First-principles data

r2SCAN meta-GGA run on ScCoP (P21/m, monoclinic) finished: magnetisation μ0M = 0.22 T, spin polarization P at the Fermi energy = -41 %
r2SCAN meta-GGA run on Ca10Pt7Si3 (P63/mcm, hexagonal) finished: intraband plasma frequency = 1.11 eV, RMS Fermi velocity = 2.41 ×10⁵ m/s, ρλ = 102 ×10⁻¹⁶ Ω m², min. plasma freq. = 0.98 eV, maximum plasma frequency = 1.34 eV, product of resistivity and electron mean free path along the most favourable axis = 72.8 ×10⁻¹⁶ Ω m²
r2SCAN meta-GGA run on ErZn2 (Imma) finished: Bader partial charge averaged over Er sites = 1.53 e, Bader partial charge averaged over Zn sites = -0.77 e
HSE06 hybrid DFT run on ZnRuTaO6 (P42nm, tetragonal) finished: calculated bandgap energy = 2.11 eV
r2SCAN+rVV10 run on Ba3Sc2Sb4 (C2/m, monoclinic) finished: Bader partial charge averaged over Ba sites = 1.32 e, Bader partial charge averaged over Sc sites = 1.53 e, Bader partial charge averaged over Sb sites = -1.75 e
r2SCAN meta-GGA run on LaCrFeC2 (I-4m2) finished: intraband plasma frequency = 3.34 eV, RMS Fermi velocity = 3.55 ×10⁵ m/s, ρλ = 16.6 ×10⁻¹⁶ Ω m², min. plasma freq. = 3.08 eV, maximum plasma frequency = 3.46 eV, product of resistivity and electron mean free path along the most favourable axis = 16.1 ×10⁻¹⁶ Ω m²
r2SCAN meta-GGA run on LaCuO3 (Ama2) finished: bulk modulus = 126 GPa
r2SCAN meta-GGA run on AgCu(BF4)2 (P-3m1, trigonal) finished: electron effective mass mn* (density of states) = 0.69 m0, electron effective density of states (Nc) at 300 K = 1.4e+19 cm⁻³, energy separation to the next conduction band = 2.32 eV, energy separation between the two highest valence bands = 0.00 eV
r2SCAN meta-GGA run on Ir2PdSn4 (R-3m, rhombohedral) finished: total DOS at the Fermi energy calculated with SOC = 0.42 per eV per atom
r2SCAN+rVV10 run on K3Mn2PaSe6 (C2/m, monoclinic) finished: electron effective mass mn* (density of states) = 24 m0, electron effective density of states (Nc) at 300 K = 2.9e+21 cm⁻³, energy offset of the next same-spin conduction band = 0.13 eV, effective mass of holes = 5.6 m0, hole DOS effective mass = 9.9 m0, hole effective density of states (Nv) at 300 K = 7.9e+20 cm⁻³
r2SCAN meta-GGA run on SnS (tin monosulfide) (P212121, orthorhombic) finished: Eg (r2SCAN, no SOC) = 1.51 eV [experiment: SnS (α, herzenbergite): band gap 1.1 eV (bulk)]
r2SCAN meta-GGA run on Nb6MnSn (Pm-3, cubic) finished: ΔEf = -0.11 eV per atom
r2SCAN+rVV10 run on Hg3Se2Br2 (C2/m, monoclinic) finished: B/G = 2.98, longitudinal wave velocity = 2.22 km/s, vt = 1.07 km/s, average speed of sound = 1.20 km/s, ΘD = 117 K, minimum lattice thermal conductivity = 0.26 W m-1 K-1
r2SCAN+U shifted to the HSE06 gap run on CaMgMnCl6 (P42nm, tetragonal) finished: n(0) = 1.72, high-frequency relative permittivity = 2.97, real part of the complex refractive index at 589 nm = 1.75, double refraction at long wavelengths = 0.022, Δn(589 nm) = 0.022, reciprocal dispersive power = 45
r2SCAN meta-GGA run on CuScS2 (C2/m, monoclinic) finished: hull distance = 0.0 meV/atom, cohesive energy = 4.95 eV per atom, density = 3.95 g/cm³
r2SCAN meta-GGA run on K3Mg2SbO6 (C2/m, monoclinic) finished: electron effective mass in a direction tilted 5 degrees from the a axis = 0.40 m0, electron effective mass along b = 0.41 m0, effective electron mass at 5° to the ab-plane normal = 0.51 m0
r2SCAN+rVV10 run on C7H3BaNO4 (C2/c, monoclinic) finished: energy separation between the two highest valence bands = 0.00 eV
r2SCAN meta-GGA run on Rh2GaSi (P4/mmm, tetragonal) finished: unscreened plasma energy of the conduction electrons = 5.21 eV, smallest eigenvalue of the unscreened plasma frequency tensor = 4.51 eV, lowest plasmon frequency = 19.73 eV, −ε′/ε″ (633 nm) = 0.11, opaque-surface solar absorptance α_sol = 43 %, fraction of daylight transmitted by a 10-nm-thick film = 29 %
r2SCAN meta-GGA run on CaTaAsO6 (P-31c, trigonal) finished: absolute value of the nuclear quadrupole coupling constant of tantalum = 1622 MHz, highest ν_NQR(Ta) = 348 MHz, EFG tensor eigenvalue Vzz for As = -0.46 ×10²¹ V/m², arsenic electric field gradient (EFG) asymmetry parameter = 0.00, absolute value of the nuclear quadrupole coupling constant of arsenic = 3.45 MHz, highest ν_NQR(As) = 1.72 MHz
r2SCAN meta-GGA run on UOS (uranium oxysulfide) (P4/nmm, tetragonal) finished: U atomic magnetic moment μ(U) = 1.73 Bohr magnetons, S atomic magnetic moment μ(S) = -0.06 Bohr magnetons [experiment: ordered moment 1.9 μB (for U, 4.2 K, neutron diffraction at liquid-helium temperature)]
r2SCAN meta-GGA run on Nb2VMo2 (R-3m, rhombohedral) finished: ε″ (interband, 0.5 eV) = 144, ε″ (interband, 0.75 eV) = 84, ε″ (interband, 1 eV) = 46, ε″ (interband, 1.25 eV) = 34, ε″ (interband, 1.5 eV) = 33, ε″ (interband, 2 eV) = 29
r2SCAN+U run on MnZrF6 (R-3) finished: absolute value of the nuclear quadrupole coupling constant of zirconium = 1.13 MHz, highest ν_NQR(Zr) = 0.339 MHz, EFG tensor eigenvalue Vzz for F = 5.81 ×10²¹ V/m², fluorine electric field gradient (EFG) asymmetry parameter = 0.08
r2SCAN+U run on C8H8N2Na2O14U (P-1) finished: rigidity modulus = 14.6 GPa, E-modulus = 37.4 GPa, Poisson's coefficient ν = 0.28, density = 2.91 g/cm³, incompressibility K = 23.0 GPa, universal anisotropy = 3.6
r2SCAN meta-GGA run on In3GaO6 (R-3, rhombohedral) finished: elastic stiffness C11 = 293 GPa, elastic stiffness C12 = 124 GPa, elastic stiffness C13 = 131 GPa, elastic stiffness C33 = 246 GPa, elastic stiffness C44 = 68.9 GPa, elastic stiffness C14 = -9.9 GPa